Calculated properties

PbHgSSe (R3m) was studied in PET-OMAD-S (machine-learned potential), where its volume per atom equals 31 A^3/atom.

Within PET-OMat-S (machine-learned potential), Sc2O3 (P-4m2) is found to have a volume per atom of 13 A^3/atom. In the lab, Sc2O3 (Ia-3) shows a volume of 11.92 Å³/atom (diffraction).

Hf$_4$Zr$_3$C$_3$N$_4$ (I4mm) was studied in GGA-PBE, where its volume per atom equals 12 A^3/atom.

Within MACE-MPA-0+D3(BJ) (machine-learned potential), ordered AlIn$_{0.5}$Ga$_{0.5}$O$_3$ (P-6m2) (at 6 GPa) is found to have a volume per atom of 11 A^3/atom.

BiPb$_2$NbO$_6$ (Pmm2) was studied in GGA-PBEsol, where its volume per atom equals 17 A^3/atom.

ordered Mg$_{0.4}$Zn$_{0.6}$O (Imm2) (+0.5% biaxial strain in the (001) plane) was studied in MACE-MPA-0 (machine-learned potential), where its volume per atom equals 12 A^3/atom.

ordered AlP$_{0.5}$As$_{0.5}$ (R3m) (-2.4% biaxial strain in the (0001) plane) was studied in GFN1-xTB (tight binding), where its volume per atom equals 21 A^3/atom.

Within PET-OMat-S (machine-learned potential), MnAgGe (I4/mmm) is found to have a volume per atom of 17 A^3/atom.

hexagonal close-packed Ni (spins alternating (0001) planes) was studied in GGA-PBE, where its volume per atom equals 11 A^3/atom. Experiment gives Ni (Fm-3m) a volume of 10.94 Å³/atom (293 K, diffraction).

Within GGA-PBEsol, Al5BN3Sb3 (Cm) (at 3 GPa) is found to have a volume per atom of 16 A^3/atom.

Within LDA, orthorhombic ZnSiN2 (Pna21) (at 5 GPa) is found to have a volume per atom of 10 A^3/atom.

Within CHGNet 0.3.0 (machine-learned potential), Pb5STe4 (I4/mmm) (at 4 GPa) is found to have a volume per atom of 31 A^3/atom.